Cd2ZnSeTe2 (I-4m2), +2.4% shear strain between [001] and [100]
functional: PET-OMat-S+D3(BJ) (machine-learned potential)
E_strained − E_unstrained: 1.130 meV per atom
shear stress σ_s: 0.515 GPa

Sr2CaSb2 (Cmc21)
functional: r²SCAN+rVV10
conduction-band effective mass: 0.35 m0

MgScTiCSn (Pmmm, no. 47)
functional: HSE
density of states N(E) averaged over approximately E_F ± 0.2 eV: 0.391 states/eV per atom
polycrystalline shear modulus in the Voigt-Reuss-Hill approximation: 88.41 GPa
VRH-averaged elastic modulus E: 210.7 GPa
VRH Poisson's ratio: 0.192
aggregate compressional wave velocity V_P: 6.855 km/s
S-wave velocity of the polycrystalline material: 4.233 km/s

MgMnPt2 (Pmmm, no. 47)
functional: rSCAN
net spin moment: 0.00 μ_B/atom

Ti3Rh2Pt (P4/mmm, no. 123)
functional: GGA-PBEsol
density of states N(E) averaged over approximately E_F ± 0.2 eV: 1.112 states/eV per atom
polycrystalline shear modulus in the Voigt-Reuss-Hill approximation: 61.19 GPa
VRH-averaged elastic modulus E: 167.3 GPa
c11: 295.0 GPa
c12: 138.8 GPa
c13: 183.2 GPa

GaNbO4 (C2/m), -0.75% biaxial strain in the (001) plane
functional: GGA-PBEsol
atomic volume: 12.3 Å³/atom
lab value: unstrained GaNbO4 (C2): volume = 12.59 Å³/atom (diffraction)

magnesium monosulfide (R3m, no. 160)
functional: GGA-PBEsol
calculated smallest valence-to-conduction band gap at the same k-point: 3.314 eV

BaSrFe2O6 (Fm-3m, no. 225)
functional: GGA-PBEsol
density of states N(E) averaged over approximately E_F ± 0.2 eV: 0.220 states/eV per atom
spin polarisation in the vicinity of the Fermi level: -26.26 %
maximum site-projected spin moment: 2.743 μB

Ba2Zn2GeSn (P-6m2, no. 187)
functional: MS2
remark: doubtful: it includes the strain energy of another functional's geometry
formation energy per atom: -0.51 eV/atom

CsCl-type ScCo
functional: r²SCAN-L
atomic volume: 15.3 Å³/atom
lab value: volume = 15.55 Å³/atom (diffraction)

GdCuOSe (P4/nmm), +2.25% uniaxial strain along [100]
functional: HSE
remark: without LO-TO splitting
highest Γ-point phonon frequency: 496 1/cm

Sc2O2ClBr (P4mm, no. 99)
functional: GGA-PBEsol
mass density: 3.801 g/cm3
average nearest-neighbor distance: 2.360 Å
a-axis length: 3.555 Å
c-axis length: 8.203 Å
average distance from the Sc site to its 4 nearest neighbors: 2.063 Å

TiAu2 (I4/mmm, no. 139)
functional: HSE
remark: without LO-TO splitting
highest Γ-point phonon frequency: 220 1/cm

TiNb2GaC3 (R3m)
functional: OFR2
remark: doubtful: it includes the strain energy of another functional's geometry
formation energy per atom: -0.17 eV/atom

Ga3B4P7 (I-4m2), at 1.5 GPa
functional: GGA-PBEsol
remark: without LO-TO splitting
highest Γ-point phonon frequency: 719 1/cm

ZrAu5P (P4/mmm, no. 123)
functional: HSE
atomic volume: 18.7 Å³/atom